Computed values

Task: estimate the DFT (PBEsol) result for Al5As4Sb (I-4m2) (-0.5% biaxial strain in the (001) plane).
Answer: calculated energy gap 1.0 eV

Q: What does hybrid DFT (HSE06) give for MgHgS2 (R3m) (on the lattice of MgCdS2)?
A: The calculated energy gap is 1.7 eV.

When TiSrO3 (Pm-3m) is measured, the band gap is 3.2 eV (bulk).
Q: What does hybrid DFT (HSE06) give for tausonite (TiSrO3)?
A: The calculated energy gap is 3.2 eV.

Task: estimate the revPBE result for trigonal BiIn2Pd2 (P3m1, No. 156).
Answer: calculated energy gap 0.0 eV

Q: What does DFT (PBEsol) give for rhombohedral TlBPAs (R3m, No. 160)?
A: The calculated energy gap is 0.0 eV.

Q: What does hybrid DFT (HSE06) give for rhombohedral ordered Mg0.4Cd0.2Zn0.4O (R3m, No. 160) (uniaxial strain ∥ [0001]: -1.5%)?
A: The calculated energy gap is 2.1 eV.

When unstrained FeCrO3 (alloy, R-3c) is measured, the band gap is 1.67 eV (diffuse reflectance at room temperature).
Q: What does DFT (PBE) give for rhombohedral FeCrO3 (R-3, No. 148) (uniaxial strain ∥ [0001]: -2.4%) (remark: doubtful: the gap is so narrow that the bands may be crossed or inverted)?
A: The calculated energy gap is 0.1 eV.

Q: What does SCAN give for monoclinic In2ScYN4 (P2/m, No. 10)?
A: The calculated energy gap is 2.2 eV.

When Zn0.5Cd0.5S0.5Se0.5 (wurtzite, P63mc) is measured, the band gap is 2.43 eV (film, 300 K, optical transmission).
Task: estimate the revPBE+D3(BJ) result for monoclinic ordered Zn0.5Cd0.5S0.5Se0.5 (Pm, No. 6) (+2% strain along [010], no Poisson relaxation).
Answer: calculated energy gap 1.0 eV

As measured, Cr2AlC (MAX phase, P63/mmc) at ambient pressure has a band gap of 0 eV (a metal, no gap).
Q: What does DFT (PBE) give for Cr2AlC MAX phase (P63/mmc) (at 3 GPa)?
A: The calculated energy gap is 0.0 eV.

When CuAl2 (CuAl2 type, I4/mcm) is measured, the band gap is 0 eV (a metal, no gap).
Q: What does PBE+SOC give for CuAl2 (I4/mmm)?
A: The calculated energy gap is 0.0 eV.

Q: What does HSE06@PBE give for rhombohedral SnHfO4 (R-3m, No. 166)?
A: The calculated energy gap is 3.8 eV.

Q: What does DFT (PBEsol) give for orthorhombic BiGaNi2 (Pmn2_1, No. 31) (uniaxial strain ∥ [001]: -1.5%)?
A: The calculated energy gap is 0.0 eV.

Task: estimate the DFT (PBE) result for trigonal TaTiN2 (P3m1, No. 156) (ε_biax = +2.4% in the (0001) plane).
Answer: calculated energy gap 0.0 eV

Measurements on AlGaO3 (alloy, R-3c) find a band gap of 6.45 eV (film, XPS energy-loss onset).
Task: estimate the PBE0@PBE result for monoclinic AlGaO3 (Cm, No. 8) (ε_biax = -2.25% in the (100) plane).
Answer: calculated energy gap 5.9 eV

Q: What does GW (G₀W₀@PBE) give for tetragonal Sc2S2Se (I-4m2, No. 119) (at 1.5 GPa) (remark: doubtful: the step to a band edge, which was taken from another method's bands, may not hold here)?
A: The calculated energy gap is 1.5 eV.

Task: estimate the DFT (PBE) result for rhombohedral HgB2TiO6 (R-3, No. 148).
Answer: calculated energy gap 2.0 eV

Q: What does rVV10 give for monoclinic Ti2MoSe6 (C2/m, No. 12) (fixed MoSn2Se6 cell)?
A: The calculated energy gap is 0.0 eV.

When unstrained YbNaS2 (R-3m) is measured, the optical gap is 2.7 eV (roughly, at an unstated temperature, by optical absorption).
Q: What does hybrid DFT (HSE06) give for rhombohedral YbNaS2 (R-3m, No. 166) (uniaxial strain ∥ [0001]: +2%) (remark: 4f levels left out)?
A: The calculated energy gap is 3.3 eV.

As measured, HfSiO4 (amorphous) has a band gap of 6.0 eV.
Q: What does TPSS give for rhombohedral HfSiO4 (R-3m, No. 166)?
A: The calculated energy gap is 1.8 eV.

Q: What does GLLB-SC give for a 2D sheet of ordered W0.25Mo0.75S2 (+1.5% uniaxial strain along the shortest lattice vector)?
A: The calculated energy gap is 2.1 eV.

Q: What does WC give for CoNiAl2 (P2/m) (+1.5% biaxial strain in the (010) plane)?
A: The calculated energy gap is 0.0 eV.

Task: estimate the LAK result for tetragonal VTaO4 (P-42_1m, No. 113).
Answer: calculated energy gap 0.4 eV

Task: estimate the PBE0@PBE result for GeSi3 (P-4m2).
Answer: calculated energy gap 1.5 eV